TiWVC3 in P3m1, no. 156, (10-10) biaxial strain, ε = +0.5% | OFR2 | average DOS within approximately ±0.2 eV of the Fermi level 0.491 states/eV per atom
zinc-blende ZnTe, [110] axis strained uniaxially by +1.2% | DFT-PBEsol | mean atomic volume 28.1 Å3/atom; vs experiment: unstrained ZnTe (F-43m): volume 28.22 Å³/atom (diffraction)